Computed values

Calculations on Pd incorporated on the Rh sublattice (PdRh) in Sr3SmRhO6 (space group R-3c) (1 of 4 replaced) with DFT (r2SCAN) yield a net spin magnetisation per cell of 13 μB and a largest atomic spin magnetic moment of 4.973 μB.

With HSE12s, we obtain for RhPdNiAl (space group F-43m) (remark: doubtful: the run may have ended in a false, metastable or unconverged electronic or spin state) a DOS near E_F (about ±0.2 eV) of 0.622 states/eV per atom, a spin polarization near E_F of -80.32 % and a largest atomic spin magnetic moment of 1.330 μB.

Calculations on Sr2PtZn7 (space group C222) with hybrid DFT (HSE06) (remark: doubtful) yield a DOS near E_F (about ±0.4 eV) of 0.371 states/eV per atom.

When Pt (Fm-3m) is measured, the volume is 15.09 Å³/atom (diffraction). With MEAM (force field), we obtain for Pt (space group I4/mmm) a volume per atom of 15.1 Å³ per atom.

Calculations on Sc substituting for Ca in CaWO4 (space group I41/a) (1 in 8) with DFT-PBEsol yield a net spin magnetisation per cell of 1 μB and a largest atomic spin magnetic moment of 0.162 μB.

With hybrid DFT (HSE06), we obtain for a neutral Cu-on-Li antisite (CuLi) in Li2Cu2TeO6 (space group C2/m) (33-atom cell, μ_i = μ_i(pure element)) (remark: doubtful: it includes the strain energy of another functional's geometry) an energy of formation of 3.75 eV.

Calculations on the (010) surface of BaSr2FeO5 (space group Immm) (11.7 Å film) with DFT-PBEsol yield an E_surf of 1.29 J/m2.

With PET-OMAD-S (machine-learned potential), we obtain for a neutral As vacancy defect (VAs) (site 1 of 2) in ordered YAs0.75Sb0.25 (space group Cmmm) (32-atom cell, μ_i = μ_i(pure element)) an energy of formation of 3.63 eV.